DFT results

crystal & space group & method & cell volume per atom [Å³ per atom] & measured \\
\hline
MoAlB MAB phase & Cmcm & r2SCAN & 11.6 & volume = 11.61 Å³/atom (diffraction) \\
cubic SrCaSn2O6 & Fm-3m, No. 225 & LDA & 12.8 & - \\